{"compound": "Ta2O5 (tantalum pentoxide)", "space_group": "Cmmm", "method": "GGA-PBEsol", "calculated minimum vertical band gap [eV]": 2.731, "experiment": "Ta2O5 (Amm2): band gap = 4.0 eV (powder, diffuse reflectance)"}
{"compound": "SiSn", "space_group": "P63mc", "method": "GGA-PBE", "remark": "doubtful: the gap is so narrow that the bands may be crossed or inverted", "calculated minimum vertical band gap [eV]": 0.094}
{"compound": "Cs2S3 (dicesium trisulfide)", "space_group": "Cmc21", "method": "HSE06@PBE", "calculated minimum vertical band gap [eV]": 2.465}
{"compound": "GeO4Si", "space_group": "P-421m", "system": "+2.4% biaxial strain in the (001) plane, other dimensions held", "method": "HSE06@PBE", "calculated minimum vertical band gap [eV]": 4.434}
{"compound": "GeSi", "space_group": "P21/m", "system": "+2.4% biaxial strain in the (001) plane, other dimensions held", "method": "B3LYP", "calculated minimum vertical band gap [eV]": 1.843}
{"compound": "zinc-blende aluminum phosphide", "space_group": "F-43m", "system": "-0.8% uniaxial strain along [110]", "method": "r²SCAN", "calculated minimum vertical band gap [eV]": 3.889, "experiment": "unstrained AlP (F-43m): smallest direct gap = 3.6 eV (298 K, at zone centre)"}
{"compound": "tetragonal barium titanate", "space_group": "P4mm", "method": "HSE", "calculated minimum vertical band gap [eV]": 3.610, "experiment": "smallest direct gap = 3.05 eV (tetragonal, single crystal, 298 K, from k^2 extrapolation, optical absorption edge)"}
{"compound": "AsGa2P", "space_group": "Cmm2", "system": "-2% uniaxial strain along [100]", "method": "LDA", "calculated minimum vertical band gap [eV]": 0.940, "experiment": "GaP0.5As0.5 (alloy, F-43m): smallest direct gap = 2.04 eV (polycrystal, 1e+17 carriers per cm³, 300 K, electroreflectance)"}
{"compound": "Ge3N8Si3", "space_group": "Imm2", "system": "+2% biaxial strain in the (001) plane", "method": "PBE0@PBE", "calculated minimum vertical band gap [eV]": 3.982}
{"compound": "BiF3", "space_group": "Fm-3m", "method": "HSE06@PBE", "calculated minimum vertical band gap [eV]": 6.059}
{"compound": "La2YAlO6", "space_group": "P4/mmm", "method": "LDA", "calculated minimum vertical band gap [eV]": 1.704}
{"compound": "As3B3GaSb", "space_group": "R3m", "method": "HSE03", "remark": "doubtful: the step to a band edge, which was taken from another method's bands, may not hold here", "calculated minimum vertical band gap [eV]": 0.316}
{"compound": "I4NbS2Se2Ta", "system": "2D sheet", "method": "GGA-PBE", "calculated minimum vertical band gap [eV]": 1.489}
{"compound": "tetragonal lead titanate", "method": "GW (G0W0@PBE)", "calculated minimum vertical band gap [eV]": 3.818}
{"compound": "Sr2HfSnO6", "space_group": "P4/mmm", "method": "GGA-PBE", "calculated minimum vertical band gap [eV]": 2.830}
{"compound": "As4Sr3", "space_group": "Fdd2", "system": "on the lattice of Sr3P4", "method": "HSE06@PBE", "calculated minimum vertical band gap [eV]": 1.297}
{"compound": "Al2AsSb", "space_group": "P3m1", "system": "+2% uniaxial strain along [0001]", "method": "PBE+D3(BJ)", "calculated minimum vertical band gap [eV]": 0.345}
{"compound": "S8Sn3Ti", "space_group": "R-3m", "method": "B3LYP", "calculated minimum vertical band gap [eV]": 1.745}
{"compound": "CuAu-I-type AsGa2Sb", "method": "HSE", "calculated minimum vertical band gap [eV]": 0.687, "experiment": "GaAs0.5Sb0.5 (alloy, F-43m): band gap = 0.81 eV"}
{"compound": "AsSSe2Tl3", "space_group": "Cm", "system": "-0.8% uniaxial strain along [001]", "method": "GGA-PBEsol", "calculated minimum vertical band gap [eV]": 0.836}
{"compound": "MgZnCl4", "space_group": "P2/m", "method": "HSE06@PBE", "calculated minimum vertical band gap [eV]": 5.732}
{"compound": "AlAs3In2", "space_group": "P3m1", "method": "GGA-PBE", "calculated minimum vertical band gap [eV]": 0.249}
{"compound": "ScPtSb", "space_group": "F-43m", "system": "on the lattice of YPtSb", "method": "PBE0", "calculated minimum vertical band gap [eV]": 1.300}
{"compound": "SnSiO4", "space_group": "C2", "system": "+1.5% uniaxial strain along [010]", "method": "LDA", "calculated minimum vertical band gap [eV]": 3.039}
{"compound": "zinc-blende boron phosphide", "space_group": "F-43m", "method": "GW (G0W0@PBE)", "calculated minimum vertical band gap [eV]": 4.282, "experiment": "BP (F-43m): smallest direct gap = 4.25 eV (film, photo- and electroreflectance)"}
{"compound": "Ba2Cl2O", "space_group": "Cmmm", "method": "HSE06@PBE", "calculated minimum vertical band gap [eV]": 4.716}
{"compound": "In4AlP5", "space_group": "I-4", "method": "r²SCAN", "calculated minimum vertical band gap [eV]": 1.373, "experiment": "Al0.2In0.8P (P63mc): band gap = 1.8 eV (nanostructure, 300 K, broad cathodoluminescence peak assigned to the shell)"}
{"compound": "LiNaNbS6Sb", "space_group": "R3", "method": "HSE06@PBE", "calculated minimum vertical band gap [eV]": 1.384}
{"compound": "S5Se3Sn3Ti", "space_group": "Pm", "method": "r2SCANh", "remark": "doubtful: the step to a band edge, which was taken from another method's bands, may not hold here", "calculated minimum vertical band gap [eV]": 0.888}
{"compound": "Ga2PSb", "space_group": "P-4m2", "system": "+3% biaxial strain in the (001) plane", "method": "r²SCAN", "calculated minimum vertical band gap [eV]": 0.358}
{"compound": "Sb2S3", "system": "sheet, -0.5% biaxial strain in its plane", "method": "HSE", "calculated minimum vertical band gap [eV]": 1.362}
{"compound": "AgGaSeTe", "space_group": "Cc", "system": "+2.4% biaxial strain in the (001) plane, other dimensions held", "method": "GGA-PBEsol", "remark": "doubtful: the gap is so narrow that the bands may be crossed or inverted", "calculated minimum vertical band gap [eV]": 0.089}